Simulation summary

TiAl2ZnN4 in Pc, No. 7 by HSE → computed lowest direct bandgap 4.67 eV
IrMg24N15 in R-3, No. 148 by HSEsol → computed lowest direct bandgap 2.23 eV, computed fundamental gap including spin–orbit effects 1.96 eV, mass density 3.27 g cm⁻³, decomposition energy ΔEd (compound minus competing phases) 111 meV atom⁻¹
RbCsC2O4 in Pnma, No. 62 by HSE → computed lowest direct bandgap 4.81 eV, computed fundamental gap including spin–orbit effects 4.78 eV
VAg3Te4 in P-43m, No. 215 by HSE → computed lowest direct bandgap 1.38 eV
MoSn3Te3O2F16 in C2, No. 5 by HSE → computed lowest direct bandgap 2.76 eV
AgRbGeF6 in F-43m, No. 216 by HSE → computed lowest direct bandgap 4.76 eV, computed fundamental gap including spin–orbit effects 4.68 eV, mass density 3.98 g cm⁻³, decomposition energy ΔEd (compound minus competing phases) 20 meV atom⁻¹
β-magnesium molybdate by HSE → computed lowest direct bandgap 5.22 eV, computed fundamental gap including spin–orbit effects 5.18 eV; vs expt.: optical gap = 4.97 eV (the energy at which the edge's Urbach tails converge, from 100 to 500 K, by optical absorption, on a single crystal), band gap = 4.97 eV (single crystal, optical absorption edge)
IrAlO4 in Cmmm, No. 65 by HSE → computed lowest direct bandgap 1.12 eV, mass density 8.02 g cm⁻³, decomposition energy ΔEd (compound minus competing phases) 49 meV atom⁻¹